DFT results

Formula & Symmetry & System & Method & Result & observed \\
\hline
orthorhombic CdHg$_{3}$STe$_{3}$ & Pmm2 & uniaxial strain ε = +2.25% along [100] & PBE & volume per atom 34.3 Å³/atom & - \\
In3GaTe4 & I422 & at 0.5 GPa & PET-OMat-S (machine-learned potential) & volume per atom 31.8 Å³/atom & - \\
wurtzite aluminium antimonide & P6$_{3}$mc & biaxially strained by +0.75% in the (0001) plane & CHGNet 0.3.0+D3(BJ) (machine-learned potential) & volume per atom 28.9 Å³/atom & unstrained AlSb (F-43m): volume = 28.86 Å³/atom (diffraction) \\
Ga3AlO6 & R3 & +1.5% biaxial strain in the (0001) plane & PBE & calculated E$_{gap}$ 2.74 eV & Al0.5Ga1.5O3 (alloy, monoclinic beta, C2/m): band gap = 5.15 eV (film, XPS energy loss onset) \\
orthorhombic ordered Hf$_{0.5}$Zr$_{0.5}$Si & Pmn2$_{1}$ & - & PBEsol & volume per atom 17.0 Å³/atom & - \\
hcp Rh & P63/mmc & at 4.5 GPa & r2SCAN & N(E) within ~0.2 eV of E$_{F}$ 1.594 states/eV per atom; average electron speed at the Fermi level 3.977 10⁵ m/s & - \\
rhombohedral InAlPSb & R3m & - & PET-OMat-S (machine-learned potential) & volume per atom 22.7 Å³/atom & - \\
zinc-blende ZnSe & F$\bar{4}$3m & (001) plane strained biaxially by +3%, remaining dimensions unchanged & HSE06@PBE & calculated E$_{gap}$ 2.03 eV & unstrained ZnSe (F-43m): band gap = 2.67 eV (300 K, direct) \\